Simulation summary

## ThB2O5 in No. 15
DFT (r2SCAN) results
volume per atom: 13 Å³ per atom
lab value: volume = 12.59 Å³/atom (diffraction)

## Co5Ni2 in No. 12
DFT (r2SCAN) results
volume per atom: 11 Å³ per atom

## Mn13Ga4Ge2Sb2O28 in C2/m
r²SCAN+U results
volume per atom: 12 Å³ per atom

## 2H-TaS2 in P63/mmc
r²SCAN+rVV10 results
volume per atom: 20 Å³ per atom
lab value: volume = 19.18 Å³/atom (diffraction)